First-principles data

1. cubic GaMo$_4$S$_8$ (F$\bar{4}$3m): SCAN E$_{form}$ -0.90 eV/atom
2. cubic Heusler Ni$_2$MnGa: HSEsol net magnetic moment μ 1.50 μB per atom [lab value: saturation moment per atom 1 μB (bulk samples)]
3. L12 CrPt$_3$: r²SCAN+rVV10 volume 14.6 Å^3/atom [lab value: volume 14.52 Å³/atom (diffraction)]
4. monoclinic antimonic oxide (C2/c): vdW-DF-cx volume 11.7 Å^3/atom [lab value: volume 11.37 Å³/atom (diffraction)]
5. rutile zinc(II) fluoride: r²SCAN-L a 4.724 Å, lattice constant c 3.146 Å [lab value: a = 4.73, c = 3.146 Å (tetragonal)]
6. NdAlO3 (R-3c): DFT (PBEsol) a 5.328 Å, lattice constant c 12.863 Å [lab value: a = 5.339, c = 12.999 Å (trigonal)]
7. orthorhombic perovskite samarium scandium oxide: hybrid DFT (HSE06) electronic part of the relative permittivity (ε$_{el}$) 4.19
8. gray arsenic (R$\bar{3}$m): HSE06+D3 calculated energy band gap 0.00 eV [lab value: As (amorphous): band gap 1.18 eV (300 K)]
9. tetragonal nickel tantalate (P4$_2$/mnm): revPBE (remark: of the electrons alone, at long wavelengths) refr. index 2.54, birefringence Δn 0.0794
10. rhombohedral lanthanum aluminium oxide (R$\bar{3}$c): r²SCAN0 a 5.338 Å, lattice constant c 13.040 Å [lab value: a = 3.788 Å (pseudocubic, single crystal, pseudocubic cell)]
11. hexagonal tungsten monocarbide (P$\bar{6}$m2): SCAN elastic tensor component C$_{33}$ 1007 GPa, elastic tensor component C$_{44}$ 318 GPa, elastic tensor component C$_{66}$ 242 GPa [lab value: C33 972 GPa (single crystal, ultrasonic pulse-echo), C44 328 GPa (single crystal, ultrasonic pulse-echo)]
12. tetragonal Pb$_4$Ga$_4$GeS$_{12}$ (P$\bar{4}$2$_1$c): RPBE a 13.248 Å, lattice constant c 6.570 Å [lab value: a = 12.673, c = 6.128 Å (293 K, diffraction)]